Measurements on TlBiP2S6 (P21) find a band gap of 1.81 eV (optical).
Task: estimate the HSE06 result for TlBiP₂S₆ [P2₁].
Answer: calculated least direct gap 2.50 eV

Q: What does r2SCAN give for Sc3RhPd2Al3 [P-62m]?
A: The net moment is 0.0 μB per atom.

Task: estimate the r2SCAN result for PrBS₃ [P-1].
Answer: density 3.49 g/cm³ and energy above competing phases 76 meV/atom

As measured, BaThF6 (phase not stated) has a density of 6.7 g/cm³.
Q: What does PBE0 give for BaThF₆ [P-6]?
A: The calculated least direct gap is 9.84 eV and the density is 5.44 g/cm³.

Q: What does r²SCAN+U give for Ba₂Fe₂O₅ [Ama2]?
A: The volume is 15 Å³ per atom.

Task: estimate the PBE result for NiMnTe [F-43m].
Answer: density 7.42 g/cm³, energy above competing phases 91 meV/atom, cohesive energy 3.78 eV/atom and states at Fermi level 0.02 per eV per atom

Q: What does r²SCAN+U give for CsFeO₃ [P-1]?
A: The net moment is 0.5 μB per atom.

Task: estimate the DD-r²SCANH with spin-orbit coupling result for NaLi₃MoO₅ [P-1].
Answer: excess of the least direct gap over the band gap by DD-r2SCANH 0.03 eV

Q: What does HSE06+D3 give for VTcCl6 [C2]?
A: The volume is 22 Å³ per atom.

Task: estimate the r2SCAN result for LaMnSbO [P4/nmm].
Answer: volume 22 Å³ per atom

Q: What does r2SCAN give for CsNaSiO3 [C2/m]?
A: The energy of formation is -2.4 eV per atom.

Q: What does r2SCAN give for NpPt₂Ge₂ [P2₁/c]?
A: The net moment is 0.0 μB per atom.

Experimentally, CaB2O4 (Pccn) has a volume of 10.35 Å³/atom (diffraction).
Task: estimate the PBE result for CaB₂O₄ [Ama2].
Answer: volume 9 Å³ per atom

Measurements on NbSb2 (C2/m) find a density of 8.22 g/cm³ (monoclinic).
Task: estimate the r2SCAN result for NbSb₂ [C2/m].
Answer: density 8.13 g/cm³, energy above competing phases -99 meV/atom, cohesive energy 4.16 eV/atom and states at Fermi level 0.12 per eV per atom

Q: What does r2SCAN give for Na9Fe3S8 [Cm]?
A: The volume is 23 Å³ per atom.

Q: What does HSEsol give for K₂CdSiS₄ [C2]?
A: The calculated least direct gap is 3.86 eV, the density is 2.65 g/cm³ and the energy above competing phases is 47 meV/atom.